Ti$_3$Ta$_2$Al$_{11}$ (space group P4mm, tetragonal) / EAM (force field) / elastic constant C11: 90.34 GPa / elastic constant C12: 96.94 GPa / elastic constant C13: 60.66 GPa / elastic constant C33: 62.94 GPa / elastic constant C44: 28.92 GPa
CoCuAl$_2$ (space group P4/mmm, tetragonal) / EAM (force field) / elastic constant C11: 135.5 GPa / elastic constant C12: 12.25 GPa / elastic constant C13: 79.68 GPa / elastic constant C33: 100.6 GPa / elastic constant C44: 62.53 GPa
scandium orthoaluminate (ScAlO$_3$) (space group R$\bar{3}$c, rhombohedral) / MACE-MPA-0 (machine-learned potential) (remark: doubtful: the cell is unstable against strain in DFT) / elastic constant C11: 177.5 GPa / elastic constant C12: 391.9 GPa / elastic constant C13: 87.88 GPa / elastic constant C33: 287.6 GPa / elastic constant C44: 82.78 GPa
ScYO3 (space group P3m1) / SevenNet-0 (machine-learned potential) (remark: doubtful: the cell is unstable against strain in DFT) / elastic constant C11: 222.1 GPa / elastic constant C12: 158.3 GPa / elastic constant C13: 86.70 GPa / elastic constant C33: 144.2 GPa / elastic constant C44: 61.97 GPa
Ni$_2$PdSn (space group Fm$\bar{3}$m, cubic) / PET-OMat-S (machine-learned potential) / elastic constant C11: 139.7 GPa / elastic constant C12: 160.1 GPa / elastic constant C44: 84.37 GPa
Mn2PtPd (space group P4/mmm) / PET-OMat-S (machine-learned potential) (remark: not the ground state) / elastic constant C11: 122.1 GPa / elastic constant C12: 151.9 GPa / elastic constant C13: 118.8 GPa / elastic constant C33: 153.4 GPa / elastic constant C44: 81.71 GPa
NaLiNb$_2$Se$_6$ (space group R3, rhombohedral) / PBE (remark: doubtful: the cell is unstable against strain in DFT) / elastic constant C11: 60.10 GPa / elastic constant C12: 33.47 GPa / elastic constant C13: 23.67 GPa / elastic constant C33: 50.25 GPa / elastic constant C44: -6.37 GPa
silver cobaltite (AgCoO$_2$) (space group R$\bar{3}$m, rhombohedral) / PBEsol (remark: doubtful: the cell is unstable against strain in DFT) / elastic constant C11: 318.2 GPa / elastic constant C12: 127.4 GPa / elastic constant C13: 80.31 GPa / elastic constant C33: 149.3 GPa / elastic constant C44: -21.71 GPa
Hf$_2$N$_2$O (space group P$\bar{3}$m1, trigonal) / r2SCAN (remark: doubtful: the cell is unstable against strain in DFT) / elastic constant C11: 373.3 GPa / elastic constant C12: 228.1 GPa / elastic constant C13: 142.4 GPa / elastic constant C33: 237.3 GPa / elastic constant C44: 103.9 GPa
Li$_2$SbBiO$_6$ (space group R3, rhombohedral) / MACE-MPA-0 (machine-learned potential) / elastic constant C11: 176.9 GPa / elastic constant C12: 79.50 GPa / elastic constant C13: 12.84 GPa / elastic constant C33: 87.84 GPa / elastic constant C44: 2.92 GPa
SnSSe (space group P63mc), on the lattice of MoSSe / PBE+D3(BJ) / elastic constant C11: 55.11 GPa / elastic constant C12: 38.64 GPa / elastic constant C13: 55.52 GPa / elastic constant C33: 116.9 GPa / elastic constant C44: -5.73 GPa
InGaSeTe (space group R3m) / PET-OMAD-S+D3(BJ) (machine-learned potential) / elastic constant C11: 63.91 GPa / elastic constant C12: 22.96 GPa / elastic constant C13: 17.03 GPa / elastic constant C33: 48.80 GPa / elastic constant C44: -12.25 GPa
face-centered cubic platinum / PBEsol (remark: doubtful) / elastic constant C11: 358.2 GPa / elastic constant C12: 253.5 GPa / Poisson's ratio (Hill average): 0.393 / longitudinal speed of sound in a polycrystal: 4.185 km/s; vs experiment: C11 348.7 GPa (single crystal, 300 K, inelastic X-ray scattering), C12 251 GPa (cubic, single crystal, 298 K), Poisson's ratio 0.387 (polycrystal, 291 K, cast), longitudinal speed of sound 4080 m/s (fcc, 293 K)
Ru$_2$Cu (space group Fm$\bar{3}$m, cubic) / PET-OMat-S (machine-learned potential) (remark: doubtful: the cell is unstable against strain in DFT) / elastic constant C11: 186.0 GPa / elastic constant C12: 219.5 GPa / elastic constant C44: -91.02 GPa
ReZn (space group Pm$\bar{3}$m, cubic), at the lattice parameters of MnZn / MACE-MPA-0 (machine-learned potential) / elastic constant C11: 198.8 GPa / elastic constant C12: 269.2 GPa / elastic constant C44: 128.6 GPa
Sb$_3$Se$_2$S (space group P$\bar{3}$m1, trigonal) / PET-MAD-S 1.6 (machine-learned potential) / elastic constant C11: 86.27 GPa / elastic constant C12: 75.35 GPa / elastic constant C13: 55.81 GPa / elastic constant C33: 48.45 GPa / elastic constant C44: 19.94 GPa
HgSnNAs (space group R3m) / PET-OMAD-S (machine-learned potential) / elastic constant C11: 62.47 GPa / elastic constant C12: 79.27 GPa / elastic constant C13: 68.20 GPa / elastic constant C33: 109.5 GPa / elastic constant C44: 4.02 GPa
bismuth oxysulphide (Bi$_2$O$_2$S) (space group I4/mmm, tetragonal) / PBE / elastic constant C11: 159.3 GPa / elastic constant C12: 67.36 GPa / elastic constant C13: 37.83 GPa / elastic constant C33: 130.8 GPa / elastic constant C44: -3.70 GPa
NbNi (space group P$\bar{6}$m2, hexagonal) / SevenNet-0 (machine-learned potential) / elastic constant C11: 148.8 GPa / elastic constant C12: 187.0 GPa / elastic constant C13: 121.2 GPa / elastic constant C33: 211.9 GPa / elastic constant C44: 46.90 GPa
Sr$_2$RuTiO$_6$ (space group I4/m, tetragonal) / MACE-MPA-0 (machine-learned potential) / elastic constant C11: 236.1 GPa / elastic constant C12: 107.2 GPa / elastic constant C13: 117.5 GPa / elastic constant C33: 257.5 GPa / elastic constant C44: -40.86 GPa
InBN2 (space group R3m) / PBEsol (remark: doubtful: the cell is unstable against strain in DFT) / elastic constant C11: -83.84 GPa / elastic constant C12: 445.2 GPa / elastic constant C13: 113.5 GPa / elastic constant C33: 544.1 GPa / elastic constant C44: 56.74 GPa
Pb$_4$HgSnSe$_6$ (space group P$\bar{3}$m1, trigonal) / SevenNet-l3i5 (machine-learned potential) / elastic constant C11: 60.33 GPa / elastic constant C12: 47.77 GPa / elastic constant C13: 39.56 GPa / elastic constant C33: 67.09 GPa / elastic constant C44: 3.53 GPa
B2 TaRu (space group Pm$\bar{3}$m, cubic) / PBE (remark: doubtful: the cell is unstable against strain in DFT) / elastic constant C11: 125.8 GPa / elastic constant C12: 314.6 GPa / elastic constant C44: 83.23 GPa
NaCu$_4$Se$_3$ (space group P4/mmm, tetragonal) / PET-OMAD-S (machine-learned potential) / elastic constant C11: 67.31 GPa / elastic constant C12: 33.19 GPa / elastic constant C13: 40.44 GPa / elastic constant C33: 64.42 GPa / elastic constant C44: -3.60 GPa
LaCoPS (space group P4/nmm, tetragonal) / MACE-MPA-0 (machine-learned potential) / elastic constant C11: 158.0 GPa / elastic constant C12: 39.86 GPa / elastic constant C13: 104.8 GPa / elastic constant C33: 174.6 GPa / elastic constant C44: 64.11 GPa
NiGaSn (space group I4mm, tetragonal) / PET-OMat-S (machine-learned potential) / elastic constant C11: 71.89 GPa / elastic constant C12: 58.40 GPa / elastic constant C13: 28.04 GPa / elastic constant C33: 53.76 GPa / elastic constant C44: -136.1 GPa
fcc gold / PBEsol (remark: doubtful) / elastic constant C11: 193.9 GPa / Poisson's ratio (Hill average): 0.433 / longitudinal speed of sound in a polycrystal: 3.290 km/s; vs experiment: C11 186 GPa (fcc), Poisson's ratio 0.42 (hard drawn), longitudinal speed of sound 3240 m/s (293 K, hard-drawn)
indium metal (In) (space group Im$\bar{3}$m, cubic) / PET-OMat-S (machine-learned potential) / elastic constant C11: 43.30 GPa / elastic constant C12: 35.21 GPa / elastic constant C44: -0.10 GPa
elemental tantalum (Ta) (space group Fm$\bar{3}$m, cubic) / vdW-DF-cx (remark: doubtful: the cell is unstable against strain in DFT) / elastic constant C11: 119.5 GPa / elastic constant C12: 261.4 GPa / elastic constant C44: 52.23 GPa
SiSnO$_4$ (space group P$\bar{4}$m2, tetragonal) / PBEsol (remark: doubtful: the cell is unstable against strain in DFT) / elastic constant C11: 194.2 GPa / elastic constant C12: 296.0 GPa / elastic constant C13: 94.12 GPa / elastic constant C33: 55.78 GPa / elastic constant C44: -16.89 GPa
body-centered cubic nickel / PBE (remark: doubtful: the cell is unstable against strain in DFT) / elastic constant C11: 137.9 GPa / elastic constant C12: 218.3 GPa / elastic constant C44: 153.9 GPa
TlVCSn (space group P3m1, trigonal) / PET-OMat-S (machine-learned potential) / elastic constant C11: 47.49 GPa / elastic constant C12: 39.09 GPa / elastic constant C13: 49.58 GPa / elastic constant C33: 118.6 GPa / elastic constant C44: 4.02 GPa